DFT results

| compound | symmetry | case | functional | remark | longitudinal sound speed in the polycrystalline material [km s⁻¹] | vt (polycrystal) [km s⁻¹] | Debye temperature derived from elastic moduli [K] | lab value |
|---|---|---|---|---|---|---|---|---|
| cubic PbTaO₃ | #221 | - | MACE-MPA-0 (machine-learned potential) | - | 4.982 | 2.403 | 335.9 | - |
| rock-salt magnesium sulfide | #225 | - | SevenNet-l3i5 (machine-learned potential) | - | 7.045 | 4.055 | 512.8 | - |
| cubic CoTi₂O₄ | #227 | - | MACE-MPA-0 (machine-learned potential) | - | 6.923 | 3.158 | 475.7 | - |
| cubic VFeSi | #216 | - | PET-OMat-S (machine-learned potential) | - | 6.982 | 3.553 | 496.9 | - |
| cubic NiAu₇ | #225 | - | PET-OMat-S (machine-learned potential) | - | 3.037 | 0.918 | 120.9 | - |
| fcc iridium | #225 | - | CHGNet 0.3.0 (machine-learned potential) | - | 4.542 | 1.866 | 257.5 | longitudinal speed of sound 5.38 km/s (298 K), transverse speed of sound 3050 m/s (fcc), Debye temperature 425 K (fcc, 0 K) |
| cubic LiAlPtSn | #216 | - | MACE-MPA-0 (machine-learned potential) | - | 3.381 | 1.018 | 135.5 | - |
| cubic Ca₃PbS | #221 | 1 GPa | RPBE+D3 | doubtful: differences from other cells or methods may come from unequal k-meshes, smearings or other settings | 4.372 | 2.646 | 279.5 | - |
| cubic CsPbBr3 | Pm-3m | at 2 GPa | PET-MAD-S 1.6+D3(BJ) (machine-learned potential) | - | 2.909 | 1.407 | 140.0 | - |
| cubic Ca₂OsH₆ | #225 | - | MACE-MPA-0 (machine-learned potential) | - | 4.907 | 2.930 | 439.0 | - |
| cubic cobalt | #227 | - | MEAM (force field) | - | 5.926 | 3.218 | 473.8 | Co (P63/mmc): transverse speed of sound 3.1 km/s (293 K); Co (hcp, P63/mmc): longitudinal speed of sound 5730 m/s, or 5.73 km/s (293 K); Co (phase not stated): Debye temperature 445 K (low temperature limit) |
| fcc copper | - | - | PBE | doubtful | 4.931 | 2.434 | 356.5 | longitudinal speed of sound 4.76 km/s (polycrystal, 295 K), transverse speed of sound 2270 m/s (298 K, rolled), Debye temperature 315 K (3-layer polytype, calorimetric, fitted where Cm = half of 3R) |